Formula	Space group	Case	Theory	Result	measured
tetragonal CaHf₂Ir₂	I4/mmm, tetragonal	-	DFT-HSE06	lowest optical phonon frequency at Γ (imaginary shown as negative) 110.2 1/cm	-
orthorhombic Ga₄AlP₄Sb	Imm2, orthorhombic	-2% biaxial strain in the (001) plane	DFT-PBEsol	lowest optical phonon frequency at Γ (imaginary shown as negative) 54.39 1/cm	-
LuScB2O6	R-3	+0.5% uniaxial strain along [0001]	DFT-r2SCAN	lowest optical phonon frequency at Γ (imaginary shown as negative) 130.0 1/cm	-
orthorhombic Al₃Ga₂PAs₄	Imm2, orthorhombic	at 0.5 GPa	DFT-r2SCAN	lowest optical phonon frequency at Γ (imaginary shown as negative) 70.97 1/cm	-
rhombohedral Ce₂Rh	R3̄m, rhombohedral	-	DFT-PBEsol	lowest optical phonon frequency at Γ (imaginary shown as negative) 51.24 1/cm	-
IrSnTe	P21/c	-4.5% biaxial strain in the (001) plane	DFT-PBEsol	lowest optical phonon frequency at Γ (imaginary shown as negative) 67.04 1/cm	-
scheelite-type BaWO₄	-	-	DFT-r2SCAN	lowest optical phonon frequency at Γ (imaginary shown as negative) 62.17 1/cm; direction-averaged lattice contribution to the thermal conductivity at 300 K 2.472 W/mK; 300 K lattice thermal conductivity (LTC) transverse to the c axis 2.606 W/mK; κ_L along the c axis at 300 K 2.203 W/mK; orientation-averaged phonon thermal conductivity at 300 K for isotopically pure material 2.479 W/mK	thermal conductivity = 3 W/(m K) (tetragonal), thermal conductivity = 2.324 W/(m K) (single crystal, in the basal plane, 323.15 K, laser flash diffusivity with measured specific heat and density), thermal conductivity = 2.26 W/(m K) (along c, at 323 K, by the laser flash method, on a single crystal)
tetragonal MgY₂ScAs	P4/mmm, tetragonal	-	BLYP	lowest optical phonon frequency at Γ (imaginary shown as negative) 37.38 1/cm	-
Mg2CuIn	Cmmm	-	DFT (LDA)	lowest optical phonon frequency at Γ (imaginary shown as negative) -62.29 1/cm	-
kesterite-type Cu₂ZnSnSe₄	-	at 6 GPa	DFT-r2SCAN	lowest optical phonon frequency at Γ (imaginary shown as negative) 50.61 1/cm; direction-averaged lattice contribution to the thermal conductivity at 300 K 7.193 W/mK; 300 K lattice thermal conductivity (LTC) transverse to the c axis 7.062 W/mK; κ_L along the c axis at 300 K 7.456 W/mK; orientation-averaged phonon thermal conductivity at 300 K for isotopically pure material 7.319 W/mK	Cu2ZnSnSe4 (I-4) at ambient pressure: thermal conductivity = 3.2 W/(m K)
orthorhombic BN	Fmm2, orthorhombic	+3.6% shear strain between [001] and [010]	DFT (LDA)	lowest optical phonon frequency at Γ (imaginary shown as negative) 730.4 1/cm	-
SeO2	P212121	-	DFT-r2SCAN	lowest optical phonon frequency at Γ (imaginary shown as negative) 44.73 1/cm; orientationally averaged electronic relative permittivity ε_r,∞ 3.761; directionally averaged long-wavelength refractive index 1.939	SeO2 (P42/mbc): refractive index = 1.76 (at 589 nm)